hybrid DFT (HSE06) run on Li2ZnGeS4 in #31 finished: computed least direct gap = 3.42 eV; vs expt.: Li2ZnGeS4 (β, monoclinic, Pc): band gap = 3.49 eV
hybrid DFT (HSE06) run on Ga6P5SCl in #31 finished: computed least direct gap = 2.42 eV
hybrid DFT (HSE06) run on RbGeBr3 in R3m finished: computed least direct gap = 1.26 eV
hybrid DFT (HSE06) run on NaAlS2 in #122 finished: computed least direct gap = 4.78 eV
hybrid DFT (HSE06) run on CuTaBr3Cl3 in #146 finished: computed least direct gap = 2.13 eV
hybrid DFT (HSE06) run on AgAuSe in #67 finished: computed least direct gap = 1.93 eV, density = 7.56 g/cm³, energy above competing phases = -19 meV/atom
hybrid DFT (HSE06) run on Pb3MgNb2O9 in #164 finished: computed least direct gap = 3.69 eV; vs expt.: Pb3MgNb2O9 (alloy, Pm-3m): band gap = 3.41 eV (spectroscopic ellipsometry)
hybrid DFT (HSE06) run on Na3TaO4 in #15 finished: computed least direct gap = 6.43 eV